Ni5PtFe2 (Pmmm), under biaxial strain of -3.6% in the (100) plane; DFT (PBEsol) (remark: doubtful); E(ε) − E(0): 32.47 meV/atom
MnP-type WP, uniaxially strained by -1% along [100]; PET-MAD-S 1.6 (machine-learned potential); cell volume per atom: 14 Å³/atom; vs measured: unstrained WP (Pnma): volume 14.39 Å³/atom (diffraction)
Cr3O4 (Fd-3m), under an applied pressure of 8 GPa; rev-vdW-DF2; total magnetic moment per atom: 0.3 μB/atom
ZrHfSi2O8 (Amm2), under an applied pressure of 1.5 GPa; GLLB-SC; effective mass of electrons: 0.44 m_e
Al4Mo6Nb5Ta (C2), under biaxial strain of -2.4% in the (001) plane; DFT (PBE); cell volume per atom: 16 Å³/atom
InHgPt (P3m1), -3.6% biaxial strain in (0001), no Poisson relaxation; DFT (r2SCAN); DOS near E_F (about ±0.2 eV): 0.360 states/eV per atom; E(ε) − E(0): 42.76 meV/atom; direction-averaged in-plane stress σ_ip (positive for tension): -9.435 GPa
ZrGeO4 (Pmn21), -1.5% biaxial strain in the (100) plane; MS2; effective mass of electrons: 0.40 m_e
Sb4SeTe5 (Cm), at 8 GPa; PET-OMat-S+D3(BJ) (machine-learned potential); cell volume per atom: 26 Å³/atom
ordered In0.5Ga0.5P (P3m1), under biaxial strain of +0.8% in the (0001) plane; GLLB-SC; calculated bandgap: 1.1 eV; vs measured: unstrained In0.5Ga0.5P (alloy, F-43m): band gap 1.85 eV (direct)
VSeTe (P-3m1); DFT (LDA); maximum local spin moment: 0.712 μ_B
InAgKCsCl6 (P42/mmc); DFT (PBEsol); formation energy from the elements: -1.4 eV/atom
1T-HfSe2, under biaxial strain of -2% in the (0001) plane; DFT (LDA); E(ε) − E(0): 9.035 meV/atom; direction-averaged in-plane stress σ_ip (positive for tension): -2.804 GPa
SnPbSr2O6 (P4/mmm), fixed Ba2PbSnO6 cell; DFT (PBEsol) (remark: doubtful); DOS near E_F (about ±0.2 eV): 0.056 states/eV per atom
CoAgAs2O7 (P21); DFT (r2SCAN); total magnetic moment per atom: 0.3 μB/atom
Bi8Te9 (R-3m), +1.5% uniaxial strain along [11-20]; PBE+D3(BJ); E(ε) − E(0): 1.060 meV/atom; uniaxial stress (+ tensile, − compressive): 0.675 GPa
Cu4CdMg3O8 (Pm); MACE-MPA-0 (machine-learned potential); Hill-averaged shear modulus G_H: 24.18 GPa; isotropic Young's modulus in the Voigt–Reuss–Hill (VRH) scheme: 67.36 GPa
GaTlSSe (P3m1); PBEsol0 (remark: doubtful: the step to a band edge, which was taken from another method's bands, may not hold here); calculated smallest valence-to-conduction band gap at the same k-point: 1.341 eV
wurtzite MgTe, under biaxial strain of +2% in the (11-20) plane; DFT (PBEsol); cell parameter a: 4.608 angstrom; c: 7.563 angstrom; crystal density: 3.703 g/cm^3; avg. NN distance r_NN: 2.800 angstrom; shortest bond length from Mg to its first coordination sphere: 2.800 angstrom; maximum first-shell bond length around magnesium: 2.821 angstrom; vs measured: unstrained MgTe (wurtzite, P63mc): a = 4.54, c = 7.39 Å (298 K), density 3.85 g/cm³
Hf2SiN4 (I-42d); DFT (PBEsol); harmonic mean of the directional hole effective masses: 0.982 m_e
PdTiTe4 (P2/m); DFT (LDA) (remark: doubtful: it includes the strain energy of another functional's geometry); formation energy from the elements: -0.4 eV/atom
cubic CsPbBr3 (Pm-3m), +3.6% shear strain between [001] and [110]; HSE06@PBE; calculated smallest valence-to-conduction band gap at the same k-point: 1.919 eV
ordered Sc0.5In0.5N (P3m1); DFT (r2SCAN); calculated smallest valence-to-conduction band gap at the same k-point: 1.979 eV
half-Heusler BiPtHo; WC (remark: not the ground state); DOS near E_F (about ±0.2 eV): 6.000 states/eV per atom; average Fermi velocity: 0.327 10⁵ m/s; spin polarization ratio near the Fermi energy: -95.98 %; maximum local spin moment: 3.682 μ_B
CoAgCsF4 (P21/c); PBE+U; maximum local spin moment: 2.740 μ_B